| crystal | space group | case | theory | remark | result | lab value |
|---|---|---|---|---|---|---|
| BaAl2SnO6 | P4/mmm | at 16 GPa | PBE | doubtful | mean density of states in a window of roughly ±0.2 eV centred on EF 0.074 states/eV per atom | - |
| 2H-gallium antimonide | - | - | r2SCAN | - | mean atomic volume 28.7 Å³/atom | - |
| MnNiF4 | Cmmm | +2% biaxial strain in the (001) plane | revPBE | doubtful: it includes the strain energy of another functional's geometry | strain energy -10.44 meV atom⁻¹ | - |
| monoclinic PtSSe | C2/m | (001) biaxial strain, ε = -0.8% | LDA | doubtful | mean density of states in a window of roughly ±0.2 eV centred on EF 0.182 states/eV per atom | - |
| orthorhombic Al2B2W | Imm2 | - | PBEsol | doubtful: the gap is so narrow that the bands may be crossed or inverted | calculated minimum direct band gap 0.198 eV | - |
| hexagonal magnesium telluride | P6_3/mmc | - | LDA | - | lattice constant a 4.817 angstrom; cell length c 6.071 angstrom; theoretical density 4.136 g/cc; mean nearest-neighbour distance 2.781 angstrom; distance from magnesium to the closest atom in its first coordination shell 2.781 angstrom; longest center-to-vertex distance in the Mg coordination polyhedron 3.035 angstrom | MgTe (hexagonal, P63mc): density = 3.86 g/cm³ |
| orthorhombic Co4Fe9Mn3 | Pmmm | -1.5% uniaxial deformation along [001] | PBE | - | mean density of states in a window of roughly ±0.4 eV centred on EF 0.985 states/eV per atom; spin polarisation near the Fermi level 14.73 %; largest local spin magnetic moment μ_spin 2.435 Bohr magnetons; strain energy 1.290 meV atom⁻¹; uniaxial stress (tension positive) -2.500 GPa | - |
| orthorhombic O6SnSrZr2 | Amm2 | - | HSE06@PBE | - | calculated band gap 4.41 eV | - |
| TaVO5 | Pm | - | PBE | doubtful | effective mass of electrons 1.21 m0 | - |
| Zn2STe | P-4m2 | -2.25% biaxial strain in the (110) plane | PBEsol | without LO-TO splitting | highest-frequency Γ mode without LO–TO splitting 273 cm⁻¹ | - |
| rhombohedral KNaNbO6Ta | R3 | - | r2SCAN+rVV10 | doubtful | directional harmonic mean hole mass ⟨1/mh*⟩⁻¹ 1.778 m0 | - |
| rhombohedral InNi2O6Sb | R3 | - | CHGNet 0.3.0 (machine-learned potential) | - | mean atomic volume 11.5 Å³/atom | - |
| inverse perovskite CInSc3 | - | - | MACE-MPA-0 (machine-learned potential) | - | vL (polycrystal) 6.726 km/s; S-wave velocity of the polycrystalline material 4.222 km/s; elastic Debye temperature θD 521.2 K | - |
| hexagonal Co6Ge6In | P6/mmm | - | PBE | - | largest local spin magnetic moment μ_spin 0.000 Bohr magnetons | - |
| hexagonal Cd3Li | P6_3/mmc | - | PBE | doubtful | mean density of states in a window of roughly ±0.2 eV centred on EF 0.300 states/eV per atom | - |
| germanium phosphide | - | freestanding sheet, +0.75% in-plane biaxial strain | LDA | without LO-TO splitting | highest-frequency Γ mode without LO–TO splitting 374 cm⁻¹ | - |
| trigonal Mg3O8Zn5 | P3m1 | P3m1 atomic arrangement with 25% mixed pairs | MACE-MPA-0+D3(BJ) (machine-learned potential) | - | E_rel (reference: P3m1 ordering, 12% unlike pairs) -0.276 meV atom⁻¹ | - |
| MgFeO2 | Pmmm | - | PBE | - | theoretical density 4.739 g/cc; mean nearest-neighbour distance 2.137 angstrom; lattice constant a 2.975 angstrom; lattice constant b 3.091 angstrom; cell length c 4.274 angstrom; average nearest-neighbor distance at the 6-coordinate Mg site 2.142 angstrom | - |
| In3Te4 | Fd-3m | - | PBEsol | - | formation enthalpy -0.20 eV/atom | - |
| Hf2SnGeO8 | Cm | - | PBEsol | - | formation enthalpy -2.60 eV/atom | - |
| monoclinic BGa2N4Sc | Pm | - | PBEsol | - | mean atomic volume 10.6 Å³/atom | - |
| orthorhombic Co2NiPt | Pmmm | - | PBEsol | - | formation enthalpy -0.03 eV/atom | - |
| orthorhombic boron nitride | Fmm2 | - | rev-vdW-DF2 | - | lattice constant a 2.512 angstrom; lattice constant b 6.558 angstrom; cell length c 4.344 angstrom; theoretical density 2.303 g/cc; mean nearest-neighbour distance 1.449 angstrom; minimum B–neighbor distance d_min 1.449 angstrom | BN (c-BN, F-43m): density = 3.487 g/cm³ (298 K) |
| B1 hafnium nitride | - | - | LDA | - | mean density of states in a window of roughly ±0.2 eV centred on EF 0.295 states/eV per atom; Fermi-surface average of vF 11.16 10⁵ m/s; GH 177.8 GPa; Hill-averaged Young's modulus 447.6 GPa; elastic stiffness c11 691.4 GPa; elastic stiffness c12 118.4 GPa | shear modulus = 141 GPa (isotropic average), Young's modulus = 420 GPa (ceramic, 298 K, 5% porosity), C11 = 679 GPa (295 K, neutron scattering), C12 = 119 GPa (295 K, neutron scattering) |